* Cu2 Ga1 O4 Sc1 (P-3m1): PBEsol wavenumber of the lowest-lying optical phonon at the Brillouin zone centre (negative if imaginary) 42.95 1/cm, average electronic part of the relative permittivity 6.064, long-wavelength index of refraction (isotropic average) 2.463
* ordered W0.5Mo0.5S2 (P-6m2): rev-vdW-DF2 theoretical band gap Eg 0.9 eV [observed: W0.5Mo0.5S2 (alloy, P63/mmc): band gap = 1.4 eV (photoluminescence at ambient conditions)]
* Ni1 Ru5 Ta2 Ti2 (P4mm): PBEsol mass per unit volume 11.88 g/cm³, ⟨dNN⟩ 2.617 angstrom, lattice parameter a 3.105 angstrom, lattice parameter c 14.82 angstrom, first-shell ⟨d⟩ at the Ru site 2.804 angstrom
* YScGa2O6 (R3), on the lattice of YScAl2O6: PBE theoretical lowest direct bandgap 3.991 eV
* As2 Ni1 (C2/c), +3% [001] uniaxial strain, lateral dimensions fixed: PBE (remark: without LO-TO splitting) maximum zone-center phonon frequency (no LO-TO splitting) 288 1/cm
* Ni6 Pd1 Pt1 Si8 (Pm): LDA (remark: doubtful: it includes the strain energy of another functional's geometry) heat of formation -0.6 eV per atom
* CoCu2Sn (Pmmn): PBE density of electronic states g(E) within roughly 0.2 eV on either side of the Fermi level 0.678 states/eV per atom
* Au1 Cu1 In8 Mn2 (P422), +2% axial strain in the [110] direction: PBE theoretical band gap Eg 0.0 eV
* gamma-WO3: PBEsol (remark: doubtful) electron band mass 0.44 m_e [observed: electron mass = 0.9 m_e (298 K, approximate value)]
* ordered Hf0.375Ti0.625Si (Pm), +0.5% biaxial strain parallel to (001): PBE maximum first-shell bond length around titanium 2.820 angstrom, lattice strain Δd/d0 of the (001) planes -0.260 %
* Sb2 Sn1 Te4, atomically thin sheet, +3% in-plane uniaxial strain perpendicular to the shortest lattice vector: PBEsol ⟨dNN⟩ 3.043 angstrom, vertical distance between the top and bottom atoms 10.89 angstrom, minimum distance from Te to its nearest neighbors 2.983 angstrom, maximum first-shell bond length around tellurium 3.170 angstrom, in-plane strain perpendicular to the loading direction -0.663 %
* ordered W0.75Mo0.25Te2 (Pm): PBE+D3(BJ) minimum distance from Te to its nearest neighbors 2.698 angstrom, maximum first-shell bond length around tellurium 2.810 angstrom